Sr3Cr2O8 in R-3m; HSE06+D3; average volume per atom: 13.4 Å³/atom [observed: volume = 13.89 Å³/atom (diffraction)]
layered lithium cobalt oxide; r2SCANh; average volume per atom: 7.9 Å³/atom [observed: volume = 8.04 Å³/atom (298 K, diffraction)]
holmium orthoferrite (HoFeO3) in Pnma; r2SCAN0; average volume per atom: 10.9 Å³/atom [observed: volume = 11.22 Å³/atom (diffraction)]
cubic Laves phase lanthanum dialuminide; revPBE+D3; average volume per atom: 21.3 Å³/atom
SrAuSi3 in I4mm; DFT (LDA); average volume per atom: 18.6 Å³/atom
T′-neodymium cuprate in I4/mmm; r2SCANh; average volume per atom: 13.6 Å³/atom [observed: volume = 13.57 Å³/atom (293 K, diffraction)]
C15 cerium dialuminide; r2SCAN+D4; average volume per atom: 21.0 Å³/atom [observed: volume = 21.74 Å³/atom (diffraction)]
CoGa3 in P42/mnm; B3LYP; average volume per atom: 16.1 Å³/atom [observed: volume = 15.60 Å³/atom (diffraction)]
schreibersite (triiron phosphide); PBE+D3; average volume per atom: 10.8 Å³/atom
KSb in P21/c; BLYP; average volume per atom: 42.3 Å³/atom [observed: volume = 37.39 Å³/atom (diffraction)]
Sr2CuO2Br2 in I4/mmm; r2SCAN+D4; average volume per atom: 19.8 Å³/atom [observed: volume = 19.50 Å³/atom (diffraction)]
neodymium ditelluride (NdTe2) in P4/nmm; vdW-DF3-opt2; average volume per atom: 30.3 Å³/atom [observed: volume = 29.30 Å³/atom (diffraction)]
tantalum(V) nitride (Ta3N5) in Cmcm; SCAN; average volume per atom: 12.7 Å³/atom [observed: volume = 12.73 Å³/atom (diffraction)]
rock-salt NaBr in Fm-3m; revTPSS; average volume per atom: 26.9 Å³/atom [observed: volume = 26.64 Å³/atom (diffraction)]
L12 FeNi3; RPBE; average volume per atom: 11.5 Å³/atom [observed: volume = 11.14 Å³/atom (diffraction)]
barite-type lead sulfate; AM05; average volume per atom: 13.6 Å³/atom
chalcopyrite CdSnAs2 in I-42d; optB86b-vdW; average volume per atom: 28.6 Å³/atom
monoclinic Fe4Al13; BLYP; average volume per atom: 14.8 Å³/atom
hexagonal yttrium orthoaluminate in P63/mmc; RPBE; average volume per atom: 12.3 Å³/atom [observed: volume = 12.34 Å³/atom (diffraction)]
C15 Laves phase CeIr2; r2SCAN+rVV10; average volume per atom: 18.0 Å³/atom
Ta5Ge3 in I4/mcm; r2SCAN-L; average volume per atom: 16.6 Å³/atom
Cr5Ge3 in I4/mcm; BLYP; average volume per atom: 13.8 Å³/atom
NdAlGe in I41md; vdW-DF3-opt2; average volume per atom: 22.0 Å³/atom
thallium gallium telluride (TlGaTe2) in I4/mcm; DFT (r2SCAN); average volume per atom: 31.8 Å³/atom [observed: volume = 30.48 Å³/atom (diffraction)]
YLF (LiYF4) in I41/a; DFT (PBEsol); average volume per atom: 11.8 Å³/atom [observed: volume = 11.93 Å³/atom (diffraction)]
NaCl-type thorium mononitride; rev-vdW-DF2; average volume per atom: 17.1 Å³/atom [observed: volume = 17.01 Å³/atom (diffraction)]
Na3Sn2ClF6 in R-3c; DFT (PBE); average volume per atom: 18.4 Å³/atom
KF in Fm-3m; MS2; average volume per atom: 18.9 Å³/atom [observed: volume = 19.11 Å³/atom (diffraction)]
InI in Cmcm; r2SCAN+D4; average volume per atom: 36.8 Å³/atom [observed: volume = 37.35 Å³/atom (diffraction)]
Rb3Nb2AsSe11 in Cc; DFT (r2SCAN); average volume per atom: 30.5 Å³/atom [observed: volume = 29.12 Å³/atom (diffraction)]
La3S4 in I-43d; r2SCAN+D3; average volume per atom: 23.6 Å³/atom [observed: volume = 23.76 Å³/atom (diffraction)]
barium titanium germanate (Ba2TiGe2O8) in Cmm2; DFT (r2SCAN); average volume per atom: 15.8 Å³/atom [observed: volume = 15.61 Å³/atom (diffraction)]